With BLYP, we obtain for MgHg2SSe2 in P3m1, trigonal an average volume per atom of 24.2 Å³ per atom.
With DFT (r2SCAN), we obtain for Mg2Sn4S5Se in Pmm2 an average volume per atom of 23.1 Å³ per atom.
Calculations on Zr6C2O in P-31m, trigonal with r2SCAN+SOC yield an average volume per atom of 16.9 Å³ per atom.
Calculations on LaPtGe3 in I4mm, tetragonal (uniaxial strain ε = +3% along [001]) with hybrid DFT (HSE06) yield an average volume per atom of 20.4 Å³ per atom.
With hybrid DFT (HSE06), we obtain for TiNb in I4/mmm, tetragonal an average volume per atom of 17.5 Å³ per atom.
Calculations on NiCu2In in P4/mmm with TPSS yield an average volume per atom of 13.3 Å³ per atom.
Calculations on CaPb4Se2S3 in C2/m, monoclinic with DFT-PBEsol yield an average volume per atom of 26.3 Å³ per atom.
With DFT (r2SCAN), we obtain for TiIrRhSn in I-4m2, tetragonal an average volume per atom of 15.6 Å³ per atom.
With DFT-PBEsol, we obtain for Ba2SrRuO6 in I4/m, tetragonal ((001) in-plane biaxial strain of -1.5%) (remark: not the ground state) an average volume per atom of 14.9 Å³ per atom.
With HSE06+D3(BJ), we obtain for CS2 in R-3c, rhombohedral an average volume per atom of 26.0 Å³ per atom.
With DFT (LDA), we obtain for Zn2Ge2P3As in C2, monoclinic an average volume per atom of 19.8 Å³ per atom.
With PET-OMat-S (machine-learned potential), we obtain for PbSnO3 in R3m, rhombohedral an average volume per atom of 14.4 Å³ per atom. In experiments on PbSnO3 (Fd-3m), the volume is 15.39 Å³/atom (diffraction).
Calculations on MgSc2SnO6 in R3, rhombohedral (external pressure of 12 GPa) with SCAN+rVV10 yield an average volume per atom of 10.8 Å³ per atom.
With rVV10, we obtain for B4Se4Cl3F in Amm2, orthorhombic an average volume per atom of 23.3 Å³ per atom.
With DFT (LDA), we obtain for In2Ga2SSe3 in Cm an average volume per atom of 25.1 Å³ per atom.
With HSE03, we obtain for FePt2Ni in P4/mmm, tetragonal ((001) in-plane biaxial strain of -0.5%) an average volume per atom of 13.7 Å³ per atom.
Calculations on ZrSnPt3Se10 in P3m1, trigonal with vdW-DF3-opt1 yield an average volume per atom of 22.2 Å³ per atom.
With rVV10, we obtain for V4ZnAlN2 in P-6m2, hexagonal an average volume per atom of 11.9 Å³ per atom.
With DFT (LDA), we obtain for SrLaZn2Si2 in P-3m1, trigonal an average volume per atom of 21.8 Å³ per atom.
With DFT (r2SCAN), we obtain for Ca3Al2As4 in C2/c, monoclinic ((010) in-plane biaxial strain of +2.4%) an average volume per atom of 25.1 Å³ per atom.
Calculations on In3Ga3P5As in P3m1, trigonal with PET-OMat-S (machine-learned potential) yield an average volume per atom of 24.1 Å³ per atom.
With DFT (r2SCAN), we obtain for macedonite (PbTiO3) ((100) in-plane biaxial strain of +1%) an average volume per atom of 13.4 Å³ per atom. Experimentally, unstrained PbTiO3 (P4mm) has a volume of 12.66 Å³/atom (90 K, diffraction).
Calculations on CaMg5Se6 in C2/m, monoclinic ((100) in-plane biaxial strain of +1%) with DFT (r2SCAN) yield an average volume per atom of 21.7 Å³ per atom.
With HISS, we obtain for Ti3In in I4/mmm, tetragonal an average volume per atom of 17.8 Å³ per atom.